{"compound": "In4GaSb5", "space_group": "Imm2", "method": "HISS", "theoretical band gap [eV]": 0.6, "observed": "Ga0.2In0.8Sb (alloy, F-43m): band gap 0.23 eV (polycrystal, 300 K, electrical and optical)"}
{"compound": "AgGaSSe", "space_group": "I212121", "system": "at the lattice parameters of AgInSSe", "method": "CAM-B3LYP", "theoretical band gap [eV]": 3.9, "observed": "AgGaSSe (alloy, I-42d): band gap 2.33 eV (nanostructure, UV-vis absorption edge extrapolation)"}
{"compound": "3R-MoSe2", "space_group": "R3m", "system": "+1% uniaxial strain along [1-100]", "method": "DD-RSH-CAM", "theoretical band gap [eV]": 1.4, "observed": "MoSe2 (R3m): optical gap 1.54 eV (nanostructure, 1 layer, photoluminescence)"}
{"compound": "YAgSSe", "space_group": "Cmm2", "method": "HSE06", "theoretical band gap [eV]": 1.8}
{"compound": "GaBP2", "space_group": "R3m", "method": "OFR2", "theoretical band gap [eV]": 0.6}
{"compound": "Sn2Ge2SSe3", "space_group": "R3m", "system": "-0.75% uniaxial strain along [11-20]", "method": "HSE06", "theoretical band gap [eV]": 0.3}
{"compound": "CaSn2Se3", "space_group": "Immm", "system": "shear strain of +0.75% between the [001] and [010] directions", "method": "r²SCAN+D3(BJ)", "remark": "doubtful: the cell may not be fully relaxed", "theoretical band gap [eV]": 0.6}
{"compound": "ZnCd5Se6", "space_group": "P31m", "method": "DD-r²SCANH", "theoretical band gap [eV]": 2.1}
{"compound": "TeO2", "space_group": "Fdd2", "system": "+3% (001) biaxial strain", "method": "r²SCAN+rVV10", "theoretical band gap [eV]": 3.1, "observed": "unstrained TeO2 (α, P41212): optical gap 3.75 eV"}
{"compound": "Sr2InO3F", "space_group": "P4/nmm", "method": "PBEsol", "theoretical band gap [eV]": 2.1}
{"compound": "Pt2B", "space_group": "P4/mmm", "method": "r²SCAN+rVV10", "theoretical band gap [eV]": 0.0}
{"compound": "Al3VO4Cl4", "space_group": "Fmm2", "system": "at the lattice parameters of Sc3VO4Cl4", "method": "HSE06+D3(BJ)", "theoretical band gap [eV]": 3.3}
{"compound": "Cu2CaSiS3Se", "space_group": "Cm", "method": "r²SCAN50", "theoretical band gap [eV]": 5.4}
{"compound": "SrBi2HfO6", "space_group": "R3", "method": "HISS", "theoretical band gap [eV]": 4.9}
{"compound": "ZnCuSi", "space_group": "F-43m", "system": "at the lattice parameters of AuCuSi", "method": "SCAN+rVV10", "theoretical band gap [eV]": 0.0}
{"compound": "ZnZrTa", "space_group": "Cmme", "system": "at the lattice parameters of MgZrTa", "method": "r2SCAN", "theoretical band gap [eV]": 0.0}
{"compound": "ScAlO3", "space_group": "R-3", "method": "HSE06", "theoretical band gap [eV]": 6.3}
{"compound": "LuIr4Au", "space_group": "F-43m", "system": "at the lattice parameters of LuNi4Au", "method": "HSE06", "theoretical band gap [eV]": 0.0}
{"compound": "Ca3Mg2Cu2As4", "space_group": "P-3m1", "method": "rev-vdW-DF2", "theoretical band gap [eV]": 0.3}
{"compound": "PbCd2SeTe2", "space_group": "Cm", "system": "uniaxial strain ∥ [010]: -1.5%", "method": "HSE06", "theoretical band gap [eV]": 1.8}
{"compound": "paramontroseite VO2", "space_group": "Pnma", "system": "+2.4% (010) biaxial strain, out-of-plane dimension fixed", "method": "PBEsol+DMFT", "theoretical band gap [eV]": 0.0, "observed": "unstrained VO2 (phase not stated): band gap 0.6 eV (insulating phase)"}
{"compound": "RbKHgTe", "space_group": "F-43m", "method": "r²SCAN+D3(BJ)", "theoretical band gap [eV]": 2.3}
{"compound": "Tl3SO4F", "space_group": "P-43m", "system": "at the lattice parameters of Cs3SO4F", "method": "HSE06", "theoretical band gap [eV]": 3.4}
{"compound": "Mg2Ge2AsP3", "space_group": "C2", "method": "mBJ", "theoretical band gap [eV]": 2.1}
{"compound": "InGaSSe2", "space_group": "R3m", "method": "HSE06+D3", "theoretical band gap [eV]": 1.5}
{"compound": "RbCaAs", "space_group": "P4/nmm", "method": "DD-RSH-CAM", "theoretical band gap [eV]": 2.3}
{"compound": "Ni3Pb", "space_group": "P63/mmc", "method": "LDA", "theoretical band gap [eV]": 0.0}
{"compound": "TiF", "space_group": "R-3m", "method": "LDA (VWN)", "theoretical band gap [eV]": 0.0}
{"compound": "H4GeNCl3", "space_group": "R3", "method": "GW (G₀W₀@HSE06)", "theoretical band gap [eV]": 5.0}
{"compound": "NbMo4", "space_group": "Fmmm", "method": "HSE12s", "theoretical band gap [eV]": 0.0}
{"compound": "HfNb2S6", "space_group": "P-31m", "method": "HSE06+D3(BJ)", "theoretical band gap [eV]": 0.0}
{"compound": "RbIrTe2", "space_group": "P63/mmc", "method": "DSH", "theoretical band gap [eV]": 1.6}